Simulation summary

## Al
EAM (force field) results
mean atomic volume: 16 Å³/atom
measured: volume 16.60 Å³/atom (diffraction)

## CdMg5O6 (R3)
DFT-PBEsol results
mean atomic volume: 13 Å³/atom

## LaLu3Zr4O14 (#166)
SevenNet-l3i5 (machine-learned potential) results
mean atomic volume: 13 Å³/atom

## alpha-TiNI (Pmmn)
PET-MAD-S 1.6+D3(BJ) (machine-learned potential) results
mean atomic volume: 20 Å³/atom
measured: volume 20.68 Å³/atom (diffraction)

## YGaSe3 (#156)
CHGNet 0.3.0+D3(BJ) (machine-learned potential) results
mean atomic volume: 27 Å³/atom

## As2Sb2SeS2Te3 (#2)
PBE+D3(BJ) results
mean atomic volume: 26 Å³/atom

## ScGeSbTeSe3 (#6)
rev-vdW-DF2 results
mean atomic volume: 26 Å³/atom

## CoNi (#123)
DFT-PBEsol results
mean atomic volume: 10 Å³/atom

## Rb2FCl (#28)
PBE+D3(BJ) results
mean atomic volume: 32 Å³/atom

## A15 Nb3In
TPSS results
mean atomic volume: 19 Å³/atom
measured: volume 18.64 Å³/atom (diffraction)

## SnGe2STe2 (#156)
DFT-PBE results
mean atomic volume: 28 Å³/atom

## Na2Bi2SO3 (#44)
DFT-PBE results
mean atomic volume: 21 Å³/atom

## OsO2 (#136)
MACE-MPA-0 (machine-learned potential) results
mean atomic volume: 11 Å³/atom
measured: volume 10.75 Å³/atom (diffraction)

## TlAlPAs (#156)
DFT-PBEsol results
mean atomic volume: 25 Å³/atom

## InGaAl4N6 (#8)
PET-OMat-S (machine-learned potential) results
mean atomic volume: 12 Å³/atom

## GaAl4Sb5 (#44)
PBE+D4 results
mean atomic volume: 29 Å³/atom

## CdMg2Zn2Te5 (#6)
DFT-PBEsol results
mean atomic volume: 31 Å³/atom

## Mg3ZnO4 (#6)
PW91 results
mean atomic volume: 12 Å³/atom

## NiAl (#59)
PET-OMat-S (machine-learned potential) results
mean atomic volume: 13 Å³/atom
measured: NiAl (Pm-3m): volume 11.96 Å³/atom (diffraction)

## GaP
DFT-PBEsol results
mean atomic volume: 21 Å³/atom
measured: volume 20.24 Å³/atom (diffraction)

## Ag2InGaTe4 (#82)
DFT-r2SCAN results
mean atomic volume: 32 Å³/atom

## Cd3HgZnTe5 (#8)
PET-OMAD-S+D3(BJ) (machine-learned potential) results
mean atomic volume: 32 Å³/atom

## orthorhombic PtSi (Pnma)
PET-OMat-S (machine-learned potential) results
mean atomic volume: 15 Å³/atom
measured: volume 14.79 Å³/atom (diffraction)

## HfZrSiGeO8 (#119)
DFT-PBEsol results
mean atomic volume: 11 Å³/atom